Simulation summary

According to rev-vdW-DF2, α-germanium monoselenide ([010] axis strained uniaxially by +0.75%) has a mean atomic volume of 24 Å³ per atom. In the lab, unstrained GeSe (Pnma) shows a volume of 22.57 Å³/atom (diffraction).
According to r²SCAN, PtBaSi₃ (I4mm, tetragonal) has a lattice constant a of 4.421 Å, a unit-cell parameter c of 10.09 Å, a ρ_calc of 7.017 g/cm3, a mean NN distance of 2.651 Å, a shortest Pt–X distance (X in the first shell) of 2.458 Å and a maximum distance from Pt to its first-shell neighbors of 2.577 Å. Experimentally, it has a = 4.409 Å (X-ray powder diffraction).
According to MS1, Mn3Cr3Ge2 (R32) has a DOS within ~0.2 eV of EF of 1.004 states/eV per atom.
At the r²SCAN level, La₈Sb₃As₂S₃ (C2/m, monoclinic) (under uniaxial strain of +1% in the [001] direction, other dimensions fixed) shows a mean NN distance of 3.099 Å, a shortest La–X distance (X in the first shell) of 3.057 Å and a maximum distance from La to its first-shell neighbors of 3.206 Å.
At the HSEsol level, C₁₂H₄P₂Se₂ (P1̄, triclinic) (under 6 GPa pressure) shows a calculated direct band gap of 0.683 eV.
According to r²SCAN, Sc₄SiGe₃ (P1̄, triclinic) (P1̄-ordered, unlike-pair fraction 50%) has a ρ_calc of 4.689 g/cm3, a mean NN distance of 2.655 Å, a lattice constant a of 6.575 Å, a lattice parameter b of 6.577 Å and a unit-cell parameter c of 8.027 Å.
At the HSE level, In₄AuLiBa₂ (Amm2, orthorhombic) shows an enthalpy of formation of -0.5 eV/atom.
According to MACE-MPA-0 (machine-learned potential), Li2HSbS4 (P1) has an incompressibility of 17 GPa.
At the r²SCAN level, Ru₂PuSi₂ (Fmmm, orthorhombic) ((001) biaxial strain, ε = +2.4%) (remark: not the ground state; doubtful: the cell isn't fully relaxed) shows a DOS within ~0.4 eV of EF of 0.734 states/eV per atom, a spin polarization near the Fermi level of 8.68 %, a highest spin moment of any atom of 5.004 Bohr magnetons, a total energy per atom referenced to zero strain of 29.13 meV/atom and a mean in-plane stress σ∥ (positive = tensile) of 7.780 GPa.
According to r²SCAN, Ca2MgRhO6 (R-3) (-3.6% biaxial strain in the (0001) plane) (remark: not the ground state) has a highest spin moment of any atom of 1.467 Bohr magnetons and a mean in-plane stress σ∥ (positive = tensile) of -11.63 GPa.
According to LAK, ZrSrN₂ (I4̄2d, tetragonal) has an electron band mass of 0.58 m_e.
According to HSE, NbTaPbO₆ (P1̄, triclinic) (P1̄-ordered, unlike-pair fraction 33%) has a calculated band-gap energy of 4.0 eV.